Simulation summary

compound	symmetry	system	experiment	functional	theoretical direct band gap [eV]
B$_5$Bi$_2$As$_2$Sb	R3m, rhombohedral	+2% biaxial strain in the (0001) plane, other dimensions held	-	B1WC	1.002
In3AlAs2Sb2	Cmm2	-	-	HSE06	0.528
GaB$_2$P$_3$	P3m1, trigonal	-	-	HSE06	2.019
BaYAuTe$_3$	Cmcm, orthorhombic	on the lattice of BaLaAuTe3	-	HSE06	1.618
AlBN$_2$	R3m, rhombohedral	+2% biaxial strain in the (0001) plane	-	r²SCAN	4.630
hexagonal perovskite Ba$_5$Ta$_4$O$_{15}$	-	-	-	HSE06	4.679
ScAl3N4	Pm	+2% biaxial strain in the (100) plane	-	DD-RSH-CAM	5.060
monoclinic ZrO$_2$	-	at 15 GPa	ZrO2 (monoclinic, P21/c) at ambient pressure: smallest direct gap 5.3 eV (electron energy loss spectroscopy)	LDA	4.181
Cd2MgZn3Se6	P1	-	-	MVS	2.550
Ga$_3$PSb$_2$	Pmm2, orthorhombic	-	-	HSE06	0.611
Na$_2$Pd$_3$O$_4$	Immm, orthorhombic	+2% uniaxial strain along [001], other dimensions held	-	DD-RSH-CAM	2.876
La$_2$LuAlO$_6$	P2$_1$/c, monoclinic	on the lattice of La2LuScO6	-	r²SCAN	4.697